Calculated properties

ordered Ge<sub>0.2</sub>Si<sub>0.8</sub> (I4<sub>1</sub>/amd) by DFT-LDA → Hill-averaged shear modulus G<sub>H</sub> 64.63 GPa, VRH Young's modulus 157.3 GPa, elastic stiffness constant C<sub>11</sub> 187.1 GPa, elastic stiffness constant C<sub>12</sub> 31.31 GPa, elastic stiffness constant C<sub>13</sub> 59.60 GPa; vs experiment: Ge0.2Si0.8 (alloy, Fd-3m): Young's modulus 141 GPa (polycrystal, n-type, ball milled, spark plasma sintered, nanoindentation)
Ti2CoCu (I4/mmm) by PET-OMat-S (machine-learned potential) → Hill-averaged shear modulus G<sub>H</sub> 44.65 GPa, VRH Young's modulus 120.1 GPa, elastic stiffness constant C<sub>11</sub> 187.3 GPa, elastic stiffness constant C<sub>12</sub> 86.80 GPa, elastic stiffness constant C<sub>13</sub> 115.8 GPa, elastic stiffness constant C<sub>33</sub> 153.3 GPa
Nb<sub>2</sub>Mn<sub>3</sub>Pt intermetallic (P6<sub>3</sub>/mmc) by PET-OMat-S (machine-learned potential) → Hill-averaged shear modulus G<sub>H</sub> 77.41 GPa, VRH Young's modulus 207.2 GPa, elastic stiffness constant C<sub>11</sub> 312.2 GPa, elastic stiffness constant C<sub>12</sub> 146.7 GPa, elastic stiffness constant C<sub>13</sub> 171.2 GPa, elastic stiffness constant C<sub>33</sub> 320.7 GPa
Ga<sub>3</sub>Al<sub>3</sub>As<sub>2</sub>Sb<sub>4</sub> (P3m1) by r²SCAN → Hill-averaged shear modulus G<sub>H</sub> 33.85 GPa, VRH Young's modulus 85.00 GPa, elastic stiffness constant C<sub>11</sub> 104.9 GPa, elastic stiffness constant C<sub>12</sub> 37.73 GPa, elastic stiffness constant C<sub>13</sub> 26.24 GPa, elastic stiffness constant C<sub>33</sub> 132.2 GPa
Ta<sub>5</sub>Co intermetallic (P4/mmm) by MACE-MPA-0 (machine-learned potential) → Hill-averaged shear modulus G<sub>H</sub> 44.08 GPa, VRH Young's modulus 123.4 GPa, elastic stiffness constant C<sub>11</sub> 278.2 GPa, elastic stiffness constant C<sub>12</sub> 204.9 GPa, elastic stiffness constant C<sub>13</sub> 154.1 GPa, elastic stiffness constant C<sub>33</sub> 273.2 GPa
magnesium zinc selenide (MgZn<sub>5</sub>Se<sub>6</sub>) (R3) by MACE-MPA-0 (machine-learned potential) → Hill-averaged shear modulus G<sub>H</sub> 22.75 GPa, VRH Young's modulus 59.89 GPa, elastic stiffness constant C<sub>11</sub> 88.27 GPa, elastic stiffness constant C<sub>12</sub> 43.81 GPa, elastic stiffness constant C<sub>13</sub> 32.23 GPa, elastic stiffness constant C<sub>33</sub> 95.94 GPa
DyIrAl2 (Cmcm) by MACE-MPA-0 (machine-learned potential) (remark: not the ground state) → Hill-averaged shear modulus G<sub>H</sub> 43.51 GPa, VRH Young's modulus 113.2 GPa, VRH Poisson's ratio 0.301, longitudinal sound velocity v<sub>l</sub> (polycrystalline) 4.144 km/s, transverse wave speed c<sub>T</sub> in a polycrystalline solid 2.212 km/s, Debye temperature (elastic) 275.3 K
CaAg<sub>2</sub>Al intermetallic (P6<sub>3</sub>/mmc) by PET-OMAD-S (machine-learned potential) → Hill-averaged shear modulus G<sub>H</sub> 26.43 GPa, VRH Young's modulus 68.68 GPa, elastic stiffness constant C<sub>11</sub> 112.0 GPa, elastic stiffness constant C<sub>12</sub> 55.30 GPa, elastic stiffness constant C<sub>13</sub> 38.31 GPa, elastic stiffness constant C<sub>33</sub> 60.26 GPa
strontium magnesium silver arsenide (Sr<sub>3</sub>Mg<sub>2</sub>Ag<sub>2</sub>As<sub>4</sub>) (P-3m1) by r²SCAN → Hill-averaged shear modulus G<sub>H</sub> 37.28 GPa, VRH Young's modulus 91.14 GPa, elastic stiffness constant C<sub>11</sub> 120.6 GPa, elastic stiffness constant C<sub>12</sub> 39.99 GPa, elastic stiffness constant C<sub>13</sub> 25.45 GPa
In5AlP4Sb2 (P3m1) by GGA-PBEsol → Hill-averaged shear modulus G<sub>H</sub> 27.07 GPa, VRH Young's modulus 70.25 GPa, elastic stiffness constant C<sub>11</sub> 97.94 GPa, elastic stiffness constant C<sub>12</sub> 39.24 GPa, elastic stiffness constant C<sub>13</sub> 33.57 GPa, elastic stiffness constant C<sub>33</sub> 113.0 GPa
rubidium niobium sulfide (RbNbS<sub>3</sub>) (Amm2) by PET-OMAD-S (machine-learned potential) → Hill-averaged shear modulus G<sub>H</sub> 19.33 GPa, VRH Young's modulus 50.47 GPa, VRH Poisson's ratio 0.305, longitudinal sound velocity v<sub>l</sub> (polycrystalline) 4.218 km/s, transverse wave speed c<sub>T</sub> in a polycrystalline solid 2.233 km/s, Debye temperature (elastic) 259.4 K
TiO<sub>2</sub> (titanium(IV) oxide) (Fd-3m) by BEEF-vdW → Hill-averaged shear modulus G<sub>H</sub> 16.73 GPa, VRH Young's modulus 47.20 GPa, VRH Poisson's ratio 0.411, longitudinal sound velocity v<sub>l</sub> (polycrystalline) 7.885 km/s, transverse wave speed c<sub>T</sub> in a polycrystalline solid 3.070 km/s; vs experiment: TiO2 (phase not stated): Young's modulus 276 GPa, Poisson's ratio 0.268 (single crystal); TiO2 (rutile, P42/mnm): longitudinal speed of sound 9.21 km/s, transverse speed of sound 5.076 km/s (single crystal, 298 K, Hill average from single-crystal constants, Brillouin scattering); TiO2 (tetragonal): shear modulus 113 GPa (293 K, polycrystal average from single-crystal data)
hexagonal niobium disilicide by PET-OMat-S (machine-learned potential) → Hill-averaged shear modulus G<sub>H</sub> 122.9 GPa, VRH Young's modulus 297.5 GPa, energy relative to the P6422 phase -0.34 meV atom⁻¹, VRH Poisson's ratio 0.210, longitudinal sound velocity v<sub>l</sub> (polycrystalline) 7.753 km/s, transverse wave speed c<sub>T</sub> in a polycrystalline solid 4.696 km/s; vs experiment: shear modulus 153.2 GPa (single crystal, resonant ultrasound spectroscopy), Young's modulus 362.8 GPa (single crystal, resonant ultrasound spectroscopy), Poisson's ratio 0.183 (single crystal, resonant ultrasound spectroscopy)
CsGeO<sub>6</sub>Br (P312), at the lattice parameters of CsGeO<sub>6</sub>I by r²SCAN → Hill-averaged shear modulus G<sub>H</sub> 29.51 GPa, VRH Young's modulus 73.79 GPa, elastic stiffness constant C<sub>11</sub> 151.7 GPa, elastic stiffness constant C<sub>12</sub> 51.11 GPa, elastic stiffness constant C<sub>13</sub> 9.80 GPa, elastic stiffness constant C<sub>33</sub> 60.35 GPa
HgAl<sub>4</sub>P<sub>4</sub>Te (R3m) by MACE-MPA-0 (machine-learned potential) → Hill-averaged shear modulus G<sub>H</sub> 22.37 GPa, VRH Young's modulus 61.37 GPa, elastic stiffness constant C<sub>11</sub> 121.1 GPa, elastic stiffness constant C<sub>12</sub> 57.63 GPa, elastic stiffness constant C<sub>13</sub> 54.66 GPa, elastic stiffness constant C<sub>33</sub> 144.5 GPa
FeCo<sub>2</sub>Pt<sub>5</sub>Ni<sub>2</sub> intermetallic (P2/m) by EAM (force field) → Hill-averaged shear modulus G<sub>H</sub> 58.86 GPa, VRH Young's modulus 162.2 GPa, VRH Poisson's ratio 0.378, longitudinal sound velocity v<sub>l</sub> (polycrystalline) 4.261 km/s, transverse wave speed c<sub>T</sub> in a polycrystalline solid 1.890 km/s, Debye temperature (elastic) 271.7 K
hafnium zirconium nitride (HfZr<sub>2</sub>N<sub>3</sub>) (P2<sub>1</sub>/m) by MACE-MPA-0 (machine-learned potential) → Hill-averaged shear modulus G<sub>H</sub> 130.1 GPa, VRH Young's modulus 333.9 GPa, VRH Poisson's ratio 0.284, longitudinal sound velocity v<sub>l</sub> (polycrystalline) 6.822 km/s, transverse wave speed c<sub>T</sub> in a polycrystalline solid 3.749 km/s, Debye temperature (elastic) 542.7 K
ordered Ba<sub>0.75</sub>Ca<sub>0.25</sub>S (P4/mmm), at the lattice parameters of Ba<sub>3</sub>CaSe<sub>4</sub> by PET-OMat-S (machine-learned potential) → Hill-averaged shear modulus G<sub>H</sub> 19.71 GPa, VRH Young's modulus 46.92 GPa, elastic stiffness constant C<sub>11</sub> 52.65 GPa, elastic stiffness constant C<sub>12</sub> 12.10 GPa, elastic stiffness constant C<sub>13</sub> 12.55 GPa, elastic stiffness constant C<sub>33</sub> 47.44 GPa
RuRhCo2Al4 (I4/mmm) by PET-OMat-S (machine-learned potential) → Hill-averaged shear modulus G<sub>H</sub> 113.2 GPa, VRH Young's modulus 281.4 GPa, elastic stiffness constant C<sub>11</sub> 336.9 GPa, elastic stiffness constant C<sub>12</sub> 88.59 GPa, elastic stiffness constant C<sub>13</sub> 116.1 GPa, elastic stiffness constant C<sub>33</sub> 327.5 GPa
barium strontium aluminum arsenide (Ba<sub>2</sub>SrAl<sub>2</sub>As<sub>4</sub>) (C2/m) by PET-MAD-S 1.6 (machine-learned potential) → Hill-averaged shear modulus G<sub>H</sub> 22.35 GPa, VRH Young's modulus 56.13 GPa, VRH Poisson's ratio 0.256, longitudinal sound velocity v<sub>l</sub> (polycrystalline) 3.835 km/s, transverse wave speed c<sub>T</sub> in a polycrystalline solid 2.198 km/s, Debye temperature (elastic) 237.8 K
hafnium aluminum oxide (Hf<sub>6</sub>Al<sub>2</sub>O) (P-3m1) by MACE-MPA-0 (machine-learned potential) → Hill-averaged shear modulus G<sub>H</sub> 63.94 GPa, VRH Young's modulus 165.5 GPa, elastic stiffness constant C<sub>11</sub> 214.7 GPa, elastic stiffness constant C<sub>12</sub> 107.9 GPa, elastic stiffness constant C<sub>13</sub> 81.43 GPa, elastic stiffness constant C<sub>33</sub> 237.3 GPa
WOF<sub>4</sub> (tungsten(VI) oxytetrafluoride) (C2/c) by r2SCAN+rVV10 → Hill-averaged shear modulus G<sub>H</sub> 7.93 GPa, VRH Young's modulus 20.45 GPa, VRH Poisson's ratio 0.289
anatase-type SnO2 (I41/amd) by GGA-PBEsol → Hill-averaged shear modulus G<sub>H</sub> 49.67 GPa, VRH Young's modulus 134.4 GPa, energy relative to the Pbca phase 17.20 meV atom⁻¹, VRH Poisson's ratio 0.353, longitudinal sound velocity v<sub>l</sub> (polycrystalline) 6.008 km/s; vs experiment: SnO2 (P42/mnm): shear modulus 98 GPa (polycrystal, ultrasonic), Young's modulus 230 GPa (typical, dense ceramic), Poisson's ratio 0.29 (298 K); SnO2 (rutile, P42/mnm): longitudinal speed of sound 6.91 km/s (polycrystal)
BeCd<sub>3</sub>TeS<sub>3</sub> (Amm2) by PET-OMAD-S+D3(BJ) (machine-learned potential) → Hill-averaged shear modulus G<sub>H</sub> 19.89 GPa, VRH Young's modulus 54.04 GPa, VRH Poisson's ratio 0.358, longitudinal sound velocity v<sub>l</sub> (polycrystalline) 4.198 km/s, transverse wave speed c<sub>T</sub> in a polycrystalline solid 1.972 km/s, Debye temperature (elastic) 231.9 K
RuPd4IrSi3 (Amm2) by MACE-MPA-0 (machine-learned potential) → Hill-averaged shear modulus G<sub>H</sub> 63.36 GPa, VRH Young's modulus 171.8 GPa, VRH Poisson's ratio 0.356, longitudinal sound velocity v<sub>l</sub> (polycrystalline) 5.208 km/s, transverse wave speed c<sub>T</sub> in a polycrystalline solid 2.464 km/s, Debye temperature (elastic) 340.9 K
calcium palladium selenide (Ca<sub>4</sub>PdSe<sub>6</sub>) (R-3c) by GGA-PBEsol → Hill-averaged shear modulus G<sub>H</sub> 12.37 GPa, VRH Young's modulus 33.63 GPa, elastic stiffness constant C<sub>11</sub> 65.19 GPa, elastic stiffness constant C<sub>12</sub> 32.69 GPa, elastic stiffness constant C<sub>13</sub> 22.68 GPa
La2TaN3O (Immm) by GGA-PBEsol → Hill-averaged shear modulus G<sub>H</sub> 96.04 GPa, VRH Young's modulus 246.8 GPa, VRH Poisson's ratio 0.285, longitudinal sound velocity v<sub>l</sub> (polycrystalline) 6.161 km/s, transverse wave speed c<sub>T</sub> in a polycrystalline solid 3.380 km/s
CoPd<sub>2</sub>Ni<sub>4</sub> intermetallic (R3m) by MACE-MPA-0 (machine-learned potential) → Hill-averaged shear modulus G<sub>H</sub> 86.44 GPa, VRH Young's modulus 225.9 GPa, elastic stiffness constant C<sub>11</sub> 329.2 GPa, elastic stiffness constant C<sub>12</sub> 143.2 GPa, elastic stiffness constant C<sub>13</sub> 114.3 GPa, elastic stiffness constant C<sub>33</sub> 351.4 GPa
barium strontium aluminum oxide (Ba<sub>2</sub>SrAlO) (P4/mmm), at the lattice parameters of Ba<sub>2</sub>SrInO by MACE-MPA-0 (machine-learned potential) → Hill-averaged shear modulus G<sub>H</sub> 22.30 GPa, VRH Young's modulus 54.15 GPa, elastic stiffness constant C<sub>11</sub> 57.32 GPa, elastic stiffness constant C<sub>12</sub> 13.56 GPa, elastic stiffness constant C<sub>13</sub> 20.64 GPa, elastic stiffness constant C<sub>33</sub> 60.73 GPa
yttrium indium zirconium telluride (Y<sub>3</sub>In<sub>3</sub>ZrTe<sub>8</sub>) (R-3m) by PET-OMAD-S (machine-learned potential) → Hill-averaged shear modulus G<sub>H</sub> 21.93 GPa, VRH Young's modulus 51.86 GPa, elastic stiffness constant C<sub>11</sub> 57.10 GPa, elastic stiffness constant C<sub>12</sub> 10.89 GPa, elastic stiffness constant C<sub>13</sub> 15.80 GPa, elastic stiffness constant C<sub>33</sub> 46.20 GPa
Zr3Ni (Pm-3n) by MACE-MPA-0 (machine-learned potential) → Hill-averaged shear modulus G<sub>H</sub> 15.81 GPa, VRH Young's modulus 45.04 GPa, elastic stiffness constant C<sub>11</sub> 138.5 GPa, elastic stiffness constant C<sub>12</sub> 79.80 GPa, elastic stiffness constant C<sub>44</sub> 10.17 GPa, VRH Poisson's ratio 0.424
TiNb5Si3 (R3) by PET-OMat-S (machine-learned potential) → Hill-averaged shear modulus G<sub>H</sub> 26.01 GPa, VRH Young's modulus 73.55 GPa, elastic stiffness constant C<sub>11</sub> 183.8 GPa, elastic stiffness constant C<sub>12</sub> 99.92 GPa, elastic stiffness constant C<sub>13</sub> 124.3 GPa, elastic stiffness constant C<sub>33</sub> 245.0 GPa